compound  space group  theory  volume per atom [A^3/atom]  lab value
InNaS<sub>2</sub>  R-3m, No. 166  MACE-MPA-0 (machine-learned potential)  22  volume = 20.76 Å³/atom (diffraction)